Calculated properties

Task: estimate the PBEsol, at 300 K with vibrations result for SrMgTl₂ (space group Fm3̄m).
Answer: volume at 300 K with vibrations by PBEsol 28.08 Å³ per atom

Task: estimate the PBEsol, at 300 K with vibrations result for Lu5Re2C7 (space group Cmmm).
Answer: volume at 300 K with vibrations by PBEsol 13.09 Å³ per atom

Q: What does PBEsol, at 300 K with vibrations give for Li₂MnZr₂Br₁₂ (space group P3̄1m)?
A: The volume at 300 K with vibrations by PBEsol is 29.26 Å³ per atom.

Task: estimate the PBEsol, at 300 K with vibrations result for YbTiN₂ (space group R3̄m).
Answer: volume at 300 K with vibrations by PBEsol 11.15 Å³ per atom

Q: What does PBEsol, at 300 K with vibrations give for La₃TiSb₅ (space group P6₃/mcm)?
A: The volume at 300 K with vibrations by PBEsol is 26.98 Å³ per atom.

Q: What does PBEsol, at 300 K with vibrations give for TbHg (space group Pm3̄m)?
A: The volume at 300 K with vibrations by PBEsol is 25.01 Å³ per atom.
In experiments on it, the volume is 24.88 Å³/atom (diffraction).

Task: estimate the PBEsol, at 300 K with vibrations result for NaLuPd₆O₈ (space group Pm3̄).
Answer: volume at 300 K with vibrations by PBEsol 11.77 Å³ per atom

Q: What does PBEsol, at 300 K with vibrations give for Hf₃B₂N₂ (space group R3̄m)?
A: The volume at 300 K with vibrations by PBEsol is 10.81 Å³ per atom.

Q: What does PBEsol, at 300 K with vibrations give for YbPdAl (space group Pnma)?
A: The volume at 300 K with vibrations by PBEsol is 19.42 Å³ per atom.

Q: What does PBEsol, at 300 K with vibrations give for YThP₂ (space group R3̄m)?
A: The volume at 300 K with vibrations by PBEsol is 23.40 Å³ per atom.

Task: estimate the PBEsol, at 300 K with vibrations result for NaPd2Si2 (space group I4/mmm).
Answer: volume at 300 K with vibrations by PBEsol 16.91 Å³ per atom

Task: estimate the PBEsol, at 300 K with vibrations result for NdIrSi₃ (space group I4mm).
Answer: volume at 300 K with vibrations by PBEsol 17.55 Å³ per atom